First-principles data

Crystal, Symmetry, Theory, Result, experimental value
TlCdVO4, P63, DFT (r2SCAN), magnetic moment 0.0 μB/atom, -
hexagonal gadolinium hydroxide, -, r2SCAN+rVV10, largest local moment 6.91 μ_B; volume magnetization μ_0M 0.00 T; ferromagnetic stabilization energy relative to the lowest competing magnetic order -1 meV per magnetic atom, "saturation moment per atom 0.9986 μB (powder, in a saturating field, 2 K, SQUID magnetisation)"
ErCo2B2, C2/c, DFT-PBE, calculated density 8.73 g cm⁻³; ΔE vs. competing phases 46 meV atom⁻¹; DOS at the Fermi level 0.62 per eV per atom, -
K2CoMnF6, P4/mmm, r2SCAN+U fit to orders, magnon bandwidth from energy mapping 30 meV; paramagnetic Curie temperature θ_p by total-energy mapping of magnetic orders -166 K; magnon velocity from energy mapping 7.5 km/s; MFA antiferromagnetic transition temperature T_N by energy-mapping analysis 167 K, -
Cs3Ag3Sb2, R-3m, hybrid DFT (HSE06), calculated electronic band gap 1.8 eV, -
MnO(SO4), Pnma, r2SCAN+U, volume per atom 11 Å³ per atom, -
HfOS, R-3m, hybrid DFT (HSE06), calculated smallest valence-to-conduction band separation at the same k-point 3.79 eV, -
Rb2Pt3Te4, Fmmm, r2SCAN+rVV10, volume per atom 31 Å³ per atom, -
IrZn, P63/mmc, DFT (r2SCAN), magnetic moment 0.0 μB/atom, -
LuCo5, P6/mmm, DFT (r2SCAN), volume per atom 13 Å³ per atom, -
RbAgTe, P4/nmm, DFT-PBE, volume per atom 34 Å³ per atom, -
Li2BeP4O12, P-421c, DFT (r2SCAN), calculated density 2.58 g cm⁻³; ΔE vs. competing phases 40 meV atom⁻¹; crystal binding energy relative to isolated atoms 5.31 eV/atom, -
Rb3Y2Ta3O12, Cm, DFT (r2SCAN), calculated electronic band gap 3.7 eV, -
HgCl, C2/c, r2SCAN+rVV10, ΔH_f -0.7 eV/atom, "Hg2Cl2 (calomel, I4/mmm): formation enthalpy -265.4 kJ/mol (298.15 K)"
Ni5Pd6S2, I-4m2, DFT (r2SCAN), calculated electronic band gap 0.0 eV, -
MnFeO3(OH), P2, r2SCAN+rVV10, magnetic moment 0.3 μB/atom, -